DFT-HSE06 predicts that tetragonal ScCo3Al2 [P4/mmm] has a volume per atom of 12.3 Å^3/atom.
DFT-PBEsol predicts that hexagonal SrAg3AlGa [P63/mmc] has a volume per atom of 20.1 Å^3/atom.
DFT-r2SCAN predicts that orthorhombic B4P3Sb [Amm2] (+0.75% uniaxial strain along [001]) has a volume per atom of 13.2 Å^3/atom.
DFT-PBEsol predicts that monoclinic La6SbAs2Te3 [C2/m] has a volume per atom of 31.4 Å^3/atom.
PET-OMat-S (machine-learned potential) predicts that trigonal Ru2SiGe3 [P3m1] has a volume per atom of 17.2 Å^3/atom.
DFT-HSE06 gives tetragonal TaPt2Al [P4/mmm] a volume per atom of 15.2 Å^3/atom.
AM05 gives tetragonal InNi2Sn [P4/mmm] a volume per atom of 15.2 Å^3/atom.
MACE-MPA-0 (machine-learned potential) gives cubic Hf4C [Pm-3m] a volume per atom of 18.8 Å^3/atom.
DFT-PBEsol gives TiCu2Al [F-43m] a volume per atom of 13.3 Å^3/atom. In the lab, TiCu2Al (Fm-3m) shows a volume of 13.66 Å³/atom (diffraction).
DFT (LDA) gives rhombohedral InAl3As2Sb2 [R3m] (-3% biaxial strain in the (0001) plane) a volume per atom of 25.5 Å^3/atom.
DFT-HSE06 gives monoclinic Rb2CsKAg4S4 [C2/m] (+2% biaxial strain in the (100) plane) a volume per atom of 28.5 Å^3/atom.
DFT-HSE06 predicts that trigonal Mg5ZnS2Te4 [P3m1] (-1.2% biaxial strain in the (0001) plane) has a volume per atom of 28.6 Å^3/atom.
DFT-HSE06 predicts that Rb2KIrCl6 [I4/m] has a volume per atom of 29.7 Å^3/atom.
BLYP predicts that trigonal In2Al2PAs3 [P3m1] has a volume per atom of 27.3 Å^3/atom.
mBEEF gives tetragonal SrPt2B2N [I4/mmm] (at 5 GPa) a volume per atom of 12.6 Å^3/atom.
r2SCAN+D3(BJ)-ATM predicts that Mg2CdZnO4 [Cm] has a volume per atom of 12.7 Å^3/atom.